Within DFT-r2SCAN, Mo6W3Nb2 [C2/m, monoclinic] is found to have an unscreened plasma energy of the conduction electrons of 6.95 eV, a lowest bare plasma energy over all polarisations of 6.49 eV, a lowest plasmon energy of 10.92 eV, a −ε1/ε2 at 633 nm of 0.11, a solar absorptance of an opaque sample of 34 % and a visible light transmittance of a 10 nm film of 16 %.
Within DFT-r2SCAN, Sr4Ca [R-3m] is found to have a shortest Sr–Ca distance of 4.14 angstrom and a shortest Sr–Sr bond length of 4.24 angstrom.
Experimentally, PbVO5SeF (Pbca) has a volume of 14.46 Å³/atom (293 K, diffraction). PbVO5SeF [Pbca, orthorhombic] was studied in DFT-r2SCAN, where its V/N equals 14.5 Å³ per atom.
Within DFT-HSE06, GaIn2I8 [C2/m, monoclinic] is found to have a calculated band gap Eg of 0.63 eV.
Within DFT-r2SCAN, Ni9SiSb2 [P4/mmm] is found to have a modulus of elasticity in shear of 82.0 GPa, a Young's modulus of 217 GPa, a Poisson coefficient of 0.32, a density of 9.34 g/cm³, a B of 201 GPa and a universal elastic anisotropy (AU) of 0.12.
Within DFT-r2SCAN, LaPdAg2 [Cmcm] is found to have a shortest Pd–Ag distance of 2.80 angstrom and a shortest La–Pd distance of 2.89 angstrom.
In3Co2Y3 [Amm2, orthorhombic] was studied in DFT-r2SCAN, where its average spin moment ms per Co site including the moments it induces equals 0.97 μ_B.
Ba2PdSb2 [C2/m] was studied in r2SCAN+rVV10, where its Bader volume averaged over Ba sites equals 29.4 Å³, its Bader volume averaged over Pd sites equals 27.3 Å³ and its Bader volume averaged over Sb sites equals 40.7 Å³.